Calculated properties

Within PBEsol, a (11-20)-oriented surface of Sn2GeSeTe2 (#156) (4.3 Å thick film) is found to have an EA of 3.88 eV.
Within HSE06, a (010)-oriented surface of brookite titania (9.2 Å thick film) is found to have an EA of 4.84 eV. In the lab, TiO2 (rutile, P42/mnm) shows an electron affinity of 4 eV (single crystal, derived from Au barrier height, assuming effective mass 9 m0, Au Schottky barrier).
Within WC, a sheet of HfTiS2Se2 (P2/m) (2 layers) is found to have an EA of 5.57 eV.
Within LDA, a (100)-oriented surface of ZrNa4CO6 (#5) (14.0 Å thick film) is found to have an EA of 1.82 eV.
Within r2SCAN, the (11-20) surface of InGa3P4 (P3m1) (5.9 Å film) is found to have an EA of 4.44 eV.
Within LDA, a (110)-oriented surface of ScYN2 (#123) (11.8 Å thick film) is found to have an EA of 3.52 eV.
Within LDA, a (11-20) slab of AlGaAs2 (parent-cubic {110} orientation, thickness of about 8 Å, with replacement of the outermost arsenic by antimony) is found to have an EA of 4.33 eV.
Within PBE, a (11-20)-oriented surface of Zn3MgO4 (#156) (8.2 Å thick film) is found to have an EA of 4.22 eV.
Within rVV10, an isolated sheet of 3R-gallium(II) selenide (thickness of 2 layers) is found to have an EA of 4.51 eV. As measured, GaSe (phase not stated) has an electron affinity of 3.35 eV.
A (11-20) film of NaCrSe2 (about 8 Å thick (on the ordered crystal's own axes)) was studied in PBE, where its EA equals 4.08 eV.
The (101) surface of KInTe2 (I4/mcm) (5.5 Å film) was studied in PBE, where its EA equals 2.28 eV.
A (110) slab of magnesia (thickness ≈ 12 Å) was studied in PBEsol, where its EA equals 2.52 eV.
Within PBEsol+D3(BJ), an isolated sheet of Ga2AsI (#8) (1 ML) (remark: doubtful) is found to have an EA of 4.34 eV.
An isolated sheet of BiSbSeTe2 was studied in HSE06, where its EA equals 4.45 eV.
Within LDA, the (010) surface of Ga5AsSb4 (Cm) (4.3 Å film) is found to have an EA of 3.89 eV.
Within PBE, a (11-20)-oriented surface of SnPb4S5 (#166) (4.2 Å thick film) is found to have an EA of 3.12 eV.
Within HSE06@PBE, a (11-20) slab of ZnCdS2 (film thickness ~8 Å, plane indexed on the ordered lattice, O replacing the outermost S atoms) is found to have an EA of 3.80 eV.
The (100) surface of ZrGeO4 (I-4m2) (7.6 Å film) was studied in HSE06, where its EA equals 3.31 eV.
A sheet of InGaSeTe (R3m) (2 layers) was studied in HSE06@PBE (remark: doubtful), where its EA equals 3.52 eV.
Within PBE, a (110)-oriented surface of 3C-gallium(III) phosphide (9.7 Å thick film) is found to have an EA of 4.29 eV. Measurements on it find an electron affinity of 3.45 eV (single crystal, (110) face, cleaved surface, approximate preliminary value, photoemission).
Within PBE, a (11-20)-oriented surface of α-lithium aluminum oxide (7.0 Å thick film) is found to have an EA of 2.41 eV.
An isolated sheet of MoWSe4 (#12) (thickness of 2 layers) was studied in HSE06@PBE, where its EA equals 3.49 eV.
Within BLYP, a (110)-oriented surface of anatase hafnia (#141) (4.2 Å thick film) is found to have an EA of 2.05 eV. Experiment gives HfO2 (phase not stated) an electron affinity of 2.7 eV.
Within rev-vdW-DF2, an isolated sheet of orthorhombic tin monoselenide (#62) (1 ML) is found to have an EA of 3.54 eV. As measured, SnSe (orthorhombic (GeS-type, Pnma)) has an electron affinity of 4.03 eV ((100) face, photoemission plus optical absorption).